compound & space group & method & volume [Å³ per atom] & experiment \\
\hline
C4H4N2S2 & P2_1/c & r²SCAN+rVV10 & 12.1 & volume 12.24 Å³/atom (100 K, diffraction) \\
Sr2(AsO4)Br & Pbcm & DFT-r2SCAN & 17.8 & - \\
Al16Co7Hf6 & Fm-3m & DFT-r2SCAN & 14.6 & - \\
ZnAlF6 & R-3 & DFT-r2SCAN & 11.0 & - \\
MgPoB2O6 & R-3 & DFT-r2SCAN & 10.6 & - \\
Al3ZnLi4 & P-4m2 & DFT-r2SCAN & 15.3 & - \\
C11H15AgCl2N2O6S & P2_1 & r²SCAN+rVV10 & 10.3 & - \\
MoLi3O4 & Pmmn & r²SCAN+U & 10.2 & - \\
NiRh2O6 & P-31m & r²SCAN+U & 10.3 & - \\
Al6Ga5Ca3 & Pmmn & DFT-r2SCAN & 20.4 & - \\
AcBrF2 & Cmcm & DFT-r2SCAN & 22.1 & - \\
PuMnCeO6 & P4_2nm & r²SCAN+U & 13.9 & - \\
Ni3CaB2 & P6/mmm & DFT-r2SCAN & 10.9 & - \\
InPt4Gd & F-43m & DFT-r2SCAN & 18.3 & - \\
UHBr2 & P6_3/mmc & r²SCAN+rVV10 & 23.9 & - \\
La4AuGe & Pnma & DFT-r2SCAN & 30.4 & - \\
SnCdRbCl5 & C2/c & r²SCAN+rVV10 & 31.9 & - \\
Rh2Zr & C2/m & DFT-r2SCAN & 16.0 & - \\
Ga4In2Sr3 & C2/m & DFT-r2SCAN & 28.1 & - \\
ZnAu2Ni & Fm-3m & DFT-r2SCAN & 14.6 & - \\
Sr2Zn6Si3 & P-62m & DFT-r2SCAN & 19.2 & - \\
Ca2CuGe2Si & Fmmm & DFT-r2SCAN & 21.0 & - \\
PaCsCl6 & F-43m & r²SCAN+rVV10 & 35.3 & - \\
Sr3Na3Sb2P & P-62m & r²SCAN+rVV10 & 29.5 & - \\